When chalcopyrite AgAlSe2 (space group I-42d) is calculated with GGA-PBEsol, the cell volume per atom is 24.1 A^3/atom. Measurements on it find a volume of 23.83 Å³/atom (diffraction).